formula	space group	case	functional	remark	result	experimental value
tetragonal CuGeO2	P4/nmm, no. 129	on the lattice of SnGeO2	rVV10	-	density of states N(E) averaged over approximately E_F ± 0.2 eV 0.254 states/eV per atom	-
TiNi3GeSi3	Pm	+4.5% biaxial strain in the (001) plane	DFT (PBE)	-	d_max from Ge to its first coordination shell 2.965 Å; out-of-plane strain normal to (001) -5.918 %	-
tetragonal MnRuTiV	P4mm, no. 99	on the lattice of TiVMnFe	DFT (PBEsol)	-	density of states N(E) averaged over approximately E_F ± 0.2 eV 0.316 states/eV per atom; mean magnitude of the group velocity on the Fermi surface 4.400 10⁵ m/s	-
Cs2AgInBr3Cl3	Cmcm	-	r2SCAN meta-GGA	-	average volume per atom 31.9 Å³ per atom	-
NiO	Fm-3m	at 20 GPa	DFT (PBE)	doubtful; without LO-TO splitting	maximum zone-center phonon frequency (no LO-TO splitting) 420 1/cm	NiO (Fm-3m): highest zone-centre phonon = 399 cm⁻¹ (at room temperature, by infrared reflectivity, on a single crystal)
DyPtBi	F-43m	-1.5% biaxial strain in the (001) plane	r2SCAN meta-GGA	doubtful: the cells may be in different spin or electronic states, so their differences needn't come from the stated change	density of states N(E) averaged over approximately E_F ± 0.2 eV 1.735 states/eV per atom; mean magnitude of the group velocity on the Fermi surface 0.878 10⁵ m/s; near-E_F spin polarization -88.38 %; highest spin moment of any atom 4.658 Bohr magnetons	-
monoclinic Al2GaInS6	Cm, no. 8	-	DFT (PBEsol)	-	density ρ 3.545 g cm⁻³; mean nearest-neighbor separation 2.303 Å; lattice parameter along the a axis 15.91 Å; lattice parameter b 3.681 Å; lattice parameter c 7.052 Å; conventional unit-cell parameter β 102.2 deg	-
tetragonal potassium tetrachloropalladate (K2PdCl4)	P4/mmm, no. 123	+2.4% biaxial strain in the (100) plane	DFT (PBEsol)	-	average volume per atom 29.6 Å³ per atom	unstrained K2PdCl4 (P4/mmm): volume = 28.77 Å³/atom (diffraction)
rhombohedral Bi2O6SiZn	R3, no. 146	-	MACE-MPA-0 (machine-learned potential)	-	lowest optical-branch frequency at the BZ center (negative for an imaginary mode) 87.03 1/cm	-
anatase-type zirconium dioxide	I41/amd, no. 141	+2% biaxial strain in the (001) plane, other dimensions held	B3LYP	-	theoretical minimum vertical band gap 5.898 eV	unstrained ZrO2 (monoclinic, P21/c): smallest direct gap = 5.3 eV (electron energy loss spectroscopy)
trigonal CHfNW	P3m1, no. 156	-	DFT (PBEsol)	-	ΔE_f -0.72 eV per atom	-
zinc-blende ZnS	-	+2% biaxial strain in the (001) plane, other dimensions held	DFT (PBEsol)	-	lowest optical-branch frequency at the BZ center (negative for an imaginary mode) 259.8 1/cm; ε_∞ (isotropic average) 6.094; isotropically averaged refractive index n(λ → ∞) 2.469	unstrained ZnS (F-43m): electronic permittivity = 5.13; unstrained ZnS (sphalerite, F-43m): refractive index = 2.37 (at 589 nm)
orthorhombic Mg2S3SeZn2	Amm2, no. 38	+1% biaxial strain in the (100) plane	DFT (PBE)	-	hole eff. mass (directional harmonic avg.) 0.507 m₀; strain energy per atom 1.380 meV atom⁻¹; average in-plane stress (σ_xx + σ_yy)/2 (tensile > 0) 1.099 GPa	-
orthorhombic copper selenate (CuSeO4)	Cmcm, no. 63	-	PBEsol+D3	-	highest spin moment of any atom 0.633 Bohr magnetons	CuSeO4 (Pnma): ordered moment = 0.9 μB (for Cu, 7.2 K)
CaAl2ZrO6	I-42m	at 5 GPa	HSE06@PBE	-	theoretical energy gap 4.66 eV	-
PdNi3	Cmmm	-	LAK	-	net spin moment 0.70 μB/atom	Ni0.75Pd0.25 (alloy, Fm-3m): saturation moment per atom = 0.59 μB
trigonal LuO3Y	P3m1, no. 156	+2.4% uniaxial strain along [0001]	GW (G0W0@PBE)	doubtful: the result may have an error that comes from the set-up or the analysis	theoretical energy gap 4.40 eV	-
orthorhombic WZr	Cmmm, no. 65	-	DFT (PBEsol)	-	transverse acoustic velocity v_T in polycrystalline form 1.964 km s⁻¹; Debye temperature (elastic) 252.0 K	-
Cd2Mg6S5Se3	P3m1	+3% biaxial strain in the (0001) plane	PET-OMAD-S+D3(BJ) (machine-learned potential)	-	strain energy per atom 11.38 meV atom⁻¹; average in-plane stress (σ_xx + σ_yy)/2 (tensile > 0) 2.530 GPa	-
orthorhombic Mo3S8W	Imm2, no. 44	+1.2% biaxial strain in the (010) plane	PBE+D3(BJ)	-	average volume per atom 17.7 Å³ per atom	-
trigonal HgMg3S2Se2	P3m1, no. 156	-	MACE-MPA-0 (machine-learned potential)	-	bulk modulus K 49 GPa	-
w-boron nitride	-	-	WC	-	hole eff. mass (directional harmonic avg.) 0.697 m₀	-
hexagonal Ba3Si	P63/mcm, no. 193	-	optB88-vdW	-	density of states N(E) averaged over approximately E_F ± 0.2 eV 1.501 states/eV per atom	-
orthorhombic Cd2F6Sn	Cmmm, no. 65	-	DFT (PBEsol)	doubtful: it includes the strain energy of another functional's geometry	total energy with respect to the I4/mmm-ordered phase -1.921 meV atom⁻¹	-
rhombohedral GeO6SnZn2	R3, no. 146	-4.5% biaxial strain in the (0001) plane, other dimensions held	rigid-ion Morse (force field)	-	strain energy per atom 72.77 meV atom⁻¹; average in-plane stress (σ_xx + σ_yy)/2 (tensile > 0) -28.24 GPa	-
TaNbP2	Imm2	-1% biaxial strain in the (010) plane	DFT (PBEsol)	-	lowest optical-branch frequency at the BZ center (negative for an imaginary mode) 167.0 1/cm	-
LiAuI4	P21/c	+1.5% biaxial strain in the (001) plane, other dimensions held	PBE+D3(BJ)	-	mean nearest-neighbor separation 2.724 Å; shortest bond length from Au to its first coordination sphere 2.668 Å; d_max from Au to its first coordination shell 2.693 Å	-
omega-phase titanium	-	-	DFT (PBEsol)	doubtful: the average over energy may be far from the value at the Fermi level itself, and can even change the other way	density of states N(E) averaged over approximately E_F ± 0.2 eV 0.997 states/eV per atom	-
monoclinic In2N7Sc5	C2/m, no. 12	-2.25% biaxial strain in the (001) plane, other dimensions held	PW91	doubtful	hole eff. mass (directional harmonic avg.) 0.486 m₀	-
hexagonal GeSn	P63mc, no. 186	-	GFN1-xTB (tight binding)	-	total energy with respect to the P3m1 structure -22.57 meV atom⁻¹	-
monoclinic S2Se6TaW3	Pm, no. 6	-1.5% uniaxial strain along [001]	DFT-LDA	-	average volume per atom 18.9 Å³ per atom	-
Mg2GeSiO6	Cc	-	SevenNet-0 (machine-learned potential)	without LO-TO splitting	maximum zone-center phonon frequency (no LO-TO splitting) 990 1/cm	-